Simulation summary

## K₂NaGaP₂ [Ibam]
r²SCAN+rVV10 results
mean atomic volume: 25 Å³ per atom
experiment: volume 25.56 Å³/atom (diffraction)

## SrSiOS2 [Cm]
hybrid DFT (HSE06) results
computed minimum vertical gap between the valence and conduction bands: 5.16 eV

## ZnFeMoO₄ [Imma]
r²SCAN+U results
mean atomic volume: 11 Å³ per atom

## Cs₂RbTe₂ [C2/m]
hybrid DFT (HSE06) results
computed band gap: 1.5 eV

## AgCoP₂Se₆ [C2/c]
GW (G0W0 from r²SCAN) results
computed band gap: 1.5 eV

## Ni₅RhIn₃Sn₃ [Pmm2]
DFT (r2SCAN) results
computed band gap: 0.0 eV

## Heusler Ni2HfAl [Fm-3m]
DFT (r2SCAN) results
shear modulus G: 50 GPa
E-modulus: 137 GPa

## Gd₃CuO₆ [Cmc2₁]
DFT (r2SCAN) results
crystal density: 7.61 g/cm³
ΔE vs. competing phases: 74 meV/atom
crystal binding energy relative to isolated atoms: 6.21 eV/atom

## Mn₂Co₃NiGe₂ [I-42d]
DFT (PBE) results
E_form: -0.2 eV/atom

## CdClF [Imma]
DFT (r2SCAN) results
computed band gap: 3.5 eV

## K₂FeBeH₆ [P-3m1]
the learned potential PET-OMATPES results
ΔE_MLIP (lowest alternative structure found minus the crystal, each at its MLIP-relaxed geometry): -2 meV/atom

## MnFe₂TcO₆ [Pc], element: Tc
PBEsol+U+V (U and V by linear response) results
maximum atomic moment m_max within PBEsol+U+V: 4.05 μB